Computed values

## Ga2SnSe3 [R3m]
DFT-HSE06 results
calculated minimum direct energy gap: 1.59 eV
calculated E_g^SOC: 1.41 eV

## MgBeSi2As4 (102) surface [I-4]
DFT-r2SCAN results
γ_surf: 0.81 J m-2

## Ga6MoO12 [R-3]
DFT-r2SCAN results
calculated minimum direct energy gap: 2.75 eV

## KZn12Al [Fm-3c]
DFT-r2SCAN results
compression modulus: 75 GPa

## ScZr2Pt2AgSn3 [Imm2]
HSEsol results
net magnetic moment μ: 0.00 μB per atom

## ordered In0.2Ga0.4Al0.4Sb [C2]
HSEsol results
net magnetic moment μ: 0.00 μB per atom

## CsSb2O6 [Fd-3m]
r2SCAN+rVV10 results
compression modulus: 121 GPa

## NaGeB6 [Cmcm]
DFT-r2SCAN results
net magnetic moment μ: 0.00 μB per atom

## FeAlBP3O12 [P-6]
r2SCAN+U results
volume per atom: 11.1 Å³ per atom

## Th3P4 (trithorium tetraphosphide) [I-43d], temperature: 300
Boltzmann equation in r2SCAN results
direction-averaged lattice contribution to the thermal conductivity at 300 K from Boltzmann transport theory at the r2SCAN level: 4.41 W/(m K)
r2SCAN BTE phonon thermal conductivity κ_ph in the direction of poorest heat conduction at 300 K: 4.41 W/(m K)
ratio of maximum to minimum directional lattice thermal conductivity at 300 K from the Boltzmann transport equation with the r2SCAN functional: 1.00
mean relative phonon linewidth at 300 K (BTE, r2SCAN): 1.11 %
coherence fraction κ_C/(κ_P + κ_C) at 300 K from r2SCAN BTE calculations: 3.96 %

## wolframite-type gallium orthotantalate
DFT-HSE06 results
calculated bandgap: 5.20 eV
measured: band gap 4.61 eV (powder, diffuse reflectance)

## Ca2ScNbO6 [R3]
DFT-r2SCAN results
ε(0): 26.6

## β-NaFeO2-type LISe
DFT-HSE06 results
calculated minimum direct energy gap: 2.66 eV
measured: band gap 2.85 eV

## Li5SrMgBi2Sb [R3m]
AMSET without the carriers' screening of phonons (r2SCAN's bands fitted to HSE06's, with spin-orbit coupling) results
electron mobility at 600 K (AMSET): 26 cm²/Vs
AMSET power factor at 600 K and optimal electron doping: 24.3 μW/(cm K²)
AMSET-predicted Seebeck coefficient α at 600 K for 10¹⁹ cm⁻³ electron doping: -356 uV/K
peak n-type ZT at 600 K with an assumed lattice thermal conductivity: 0.90
μ_e (AMSET, 600 K, second-best axis): 37 cm²/Vs
Fröhlich scattering rate for electrons in the pristine material at 600 K: 142.1 per ps

## Ho3O3(AsO4) [C2/m]
DFT-r2SCAN results
volume per atom: 13.9 Å³ per atom

## Ge3SiS8 [P-42m]
DFT-HSE06 results
calculated bandgap: 2.19 eV

## In2Se3 [Cm], carriers: both
HSE06 with spin-orbit coupling where it matters, over all directions results
electron band mass: 0.43 m_0
measured: In2Se3 (phase not stated): electron mass 0.24 m_e

## Mg4SiAs [Cmmm]
DFT-r2SCAN results
E_form: -0.18 eV atom⁻¹

## La2Be2TiO7 [P-42_1m]
DFT-HSE06 results
calculated bandgap: 5.62 eV

## Sn(OH)N [Cmc21]
HSE06+D3 results
calculated bandgap: 2.03 eV

## Zn7Ga24O4N26 [Imm2]
DFT-r2SCAN results
E_form: -0.65 eV atom⁻¹

## MgCd2Sb6 [F222]
r2SCAN+rVV10 results
modulus of rigidity (G): 15 GPa
E: 40 GPa

## CuTcO4 [I-4], (301) surface
r2SCAN+U results
γ_surf: 0.18 J m-2

## Na4SrBi2 [I4_1/amd]
HSE06+D3 results
E_form: -0.63 eV atom⁻¹

## KSi3As3 [Cmc21]
DFT-HSE06 results
calculated minimum direct energy gap: 1.68 eV

## LiMg6B2 [P3m1], spin-orbit: if heavy
r2SCAN with the coupling to phonons results
Sommerfeld coefficient γ (r2SCAN, SOC-corrected where applicable): 8.67 mJ/(mol K²)

## Rb2WO3(TeO3) [R3m]
DFT-r2SCAN results
E_form: -1.91 eV atom⁻¹

## ScC2O4N2H4F [P4/n]
HSE06, of the electrons alone, at long wavelengths results
refractive index (RI): 1.520
birefringence Δn: 0.201

## Si6As8Se3 [P31m]
DFT-HSE06 results
HSE06 Fermi surface complexity factor for electrons: 17.8
HSE06 conduction-band effective mass in the light-mass direction: 0.26 m_0
HSE06 electron effective mass along the heaviest direction: 2.02 m_0
smallest HSE06-calculated vertical energy difference between the electron band and the next band near the CB edge: 0.01 eV
assured N_v*K* for electrons (HSE06): 10.9
assured electron DOS mass m_de calculated with the HSE06 hybrid functional: 1.88 m_0

## PtSe [P4_2/m]
DFT-r2SCAN results
remark: with spin-orbit coupling
energy above the convex hull of competing phases: 34 meV per atom

## AuGa (210) surface [Pnma]
DFT-PBEsol results
γ_surf: 0.93 J m-2

## YAsO3 [P2_1/c]
r2SCAN+rVV10 results
mean refractive index change per unit pressure: 11.12 10⁻³ per GPa
highest AO figure of merit for longitudinal acoustic waves: 12.00 10⁻¹⁵ s³/kg
maximum Brillouin figure of merit n⁷p²/(ρv): 339 10⁻⁹ m² s/kg